Calculated properties

formula, space group, system, method, theoretical bandgap [eV], measured
PbFCl-type YOCl, -, -, HSE06, 6.53, -
Na2InScO4, P-3m1, -, SCAN, 1.68, -
NbTi3Si8, Amm2, -, LDA, 0.00, -
ZrNbO4, P-4m2, -2.4% isotropic strain within the (001) plane, r²SCAN, 0.00, -
Zn3SSeTe, P3m1, -, r²SCAN, 0.00, -
Mo2WTa2, Fmmm, under uniaxial strain of -1.6% in the [001] direction, SCAN, 0.00, -
perovskite CdCsF3, -, "uniaxial strain ∥ [110]: +2%, transverse dimensions constant", PBE, 3.27, -
AgLiO, C2/c, pressurized to 2.5 GPa, optB88-vdW, 0.99, -
TiMoN2, P-6m2, +1.6% biaxial strain in the (0001) plane, LAK, 0.00, -
GeZrO3, Amm2, pressurized to 1.5 GPa, PBEsol, 2.36, -
SnO2, P6222, -, RPBE, 2.01, SnO2 (P42/mnm): band gap 3.6 eV (n-type)
wurtzite Si0.5Ge0.5, P63mc, -, B3LYP, 1.68, "Si0.5Ge0.5 (alloy, amorphous): optical gap 1.45 eV (film, hydrogenated a-Si,Ge:H, about 50 at.% Ge, glow discharge, Tauc plot)"
VWO4, Pmma, "uniaxial strain ∥ [100]: +1%, transverse dimensions constant", PBE, 0.00, -
H, I4/mmm, -, GW (G0W0@LDA), 14.29, H2 (P63/mmc): band gap 14.5 eV (vacuum-ultraviolet absorption)
cubic CsPbBr3, Pm-3m, +1.5% uniaxial strain along [110], PBEsol, 1.39, -
ordered GeS0.25Se0.75, Pm, +2% isotropic strain within the (001) plane, LDA, 0.91, "GeS0.25Se0.75 (alloy, Pnma): band gap 1.27 eV (nanostructure, diffuse reflectance)"
SnZrBa2O6, P4/mmm, -, PBEsol, 3.35, "BaZr0.5Sn0.5O3 (alloy, Pm-3m): band gap 4.2 eV (UV-vis diffuse reflectance at room temperature)"
Hf3Si3N8, P-6, -, PBE0, 4.18, -
Cu2H2OS, Pm, -, WC, 0.00, -
OII-HfO2, -, "-2.25% biaxial strain parallel to (100), zero out-of-plane strain", r2SCAN+rVV10, 3.76, "unstrained HfO2 (monoclinic, P21/c): band gap 5.7 eV"
Al2ScBN4, Pm, keeping the GaAl2BN4 lattice, optB88-vdW, 3.24, -
ordered SnS0.75Se0.25Te, P3m1, -, PBE+D3(BJ), 0.00, -
ScBiSeTe2, -, "freestanding sheet, +2.4% uniaxial strain along the shortest lattice vector", PBEsol, 0.69, -
Na2Li2OS, R3m, -, HSE06@PBE, 3.35, -